DFT results

DFT (r2SCAN) run on NdAc₇O₈Te₄ (space group #11) finished: bulk elastic modulus = 66 GPa
DD-r2SCANH with spin-orbit coupling run on La₃Bi₂Ga₃O₁₂ (space group #230) finished: theoretical electronic band gap = 3.8 eV
DFT (r2SCAN) run on ZrSi (space group #62), (4 1 0)-oriented surface finished: surface formation energy = 1.6 J/m2
DFT (r2SCAN) run on V₆CN (space group #2), partner: Cu(111) finished: work of adhesion W_ad on Cu(111) (r2SCAN) = 2.66 J/m2, wetting ratio W_ad/2γ with Cu(111) (r²SCAN) = 0.85, interfacial energy with Cu(111) (r2SCAN) = 1.64 J/m2
r2SCAN+D4 run on La₃GeTe₂ (space group #71) finished: shear modulus G = 33 GPa, Young's modulus = 84 GPa
DFT (r2SCAN) run on MgPtCl₄ (space group #65) finished: cell volume per atom = 27 Å^3/atom
r2SCAN+rVV10 run on TlInTeO₆ (space group #150) finished: bulk elastic modulus = 152 GPa
DFT (r2SCAN) run on SnIrI₅ (space group #4) finished: net spin moment = 0.0 μB per atom
r2SCAN+rVV10 run on CdIn4As4Se (space group R3m), (11-20) surface finished: surface formation energy = 0.7 J/m2
r2SCAN+rVV10 run on La₅Ni₂PtGa₂Si₃BrF (space group #160) finished: ρ = 6.59 g/cc, cohesive energy = 5.30 eV/atom, N(E_F) = 0.519 per eV per atom
DFT (r2SCAN) run on Hf₂CuC (space group #194) finished: shear modulus G = 48 GPa, Young's modulus = 131 GPa
DFT (r2SCAN) run on Y5TaWO12 (space group P-1), (01-1) surface finished: ionisation energy = 4.1 eV
DFT (r2SCAN) run on ZrNi₄Cd (space group #216), (1 1 0)-oriented surface, spin polarisation off finished: surface formation energy = 2.1 J/m2
DFT (r2SCAN) run on LiWO₃ (space group #2) finished: cell volume per atom = 11 Å^3/atom
DFT (r2SCAN) run on CsAg₂I₃ (space group #4) finished: cell volume per atom = 38 Å^3/atom [lab value: CsAg2I3 (Pnma): volume = 39.52 Å³/atom (diffraction)]
an independent-particle absorption spectrum (r2SCAN, shifted to HSE06's gap) run on Ba₂CaB₂N₄ (space group #166), gap: HSE06, wavelength: 589, thickness: 500 finished: theoretical absorption onset relative to the band gap = 0.40 eV, optical constant n at 589 nm = 2.12, birefringence at 589 nm = 0.043
DFT (r2SCAN) run on Ni2Rh3Pt3 (space group Im-3m) finished: shear modulus G = 111 GPa, Young's modulus = 289 GPa
r2SCAN+rVV10 run on In₂TiO₅ (space group #62) finished: cell volume per atom = 12 Å^3/atom
DFT (r2SCAN) run on Li₂Cu₈Mg₂As₄S₁₃ (space group #23) finished: cell volume per atom = 19 Å^3/atom
hybrid DFT (HSE06) run on orthorhombic CsPbCl₃ (space group #62) finished: theoretical lowest direct bandgap = 3.13 eV
DFT (PBEsol) run on θ-CuAl2 (space group I4/mcm) finished: net spin moment = 0.0 μB per atom
DFT (r2SCAN) run on Hf₂TiWC₄ (space group #10) finished: ρ = 11.74 g/cc, E_hull (compound itself excluded from the hull) = 67 meV per atom, cohesive energy = 7.76 eV/atom, N(E_F) = 0.32 per eV per atom
hybrid DFT (HSE06) run on Sc₁₆PoTe₈S₁₅ (space group #35) finished: net spin moment = 0.0 μB per atom
r2SCAN+rVV10 run on NaIr₂ZnGe₂ (space group #129) finished: theoretical electronic band gap = 0.0 eV
hybrid DFT (HSE06) run on ordered SrGe₀.₁₂₅Si₀.₈₇₅P₂ (space group #82) finished: theoretical band gap including spin-orbit coupling = 1.86 eV
DFT (r2SCAN) run on YB₃O₆ (space group #72) finished: cell volume per atom = 10 Å^3/atom
r2SCAN+rVV10 run on BaPb₃S₄ (space group #221), (3 1 0)-oriented surface finished: surface formation energy = 0.4 J/m2
r2SCAN+rVV10 run on InAlN2 (space group P3m1) finished: ρ = 5.49 g/cc, cohesive energy = 4.78 eV/atom
DFT (r2SCAN) run on Ca₂CoMnSi₂O₁₀ (space group #2), element: O finished: formation energy of a surface O vacancy = 0.30 eV
DFT (r2SCAN) run on TiMoRe₂ (space group #225) finished: net spin moment = 0.0 μB per atom
DFT (r2SCAN) run on KMgAl3TiSi2O12 (space group C2) finished: theoretical electronic band gap = 3.7 eV
DFT (r2SCAN) run on PdSi9 (space group R-3m) finished: shear modulus G = 55 GPa, Young's modulus = 141 GPa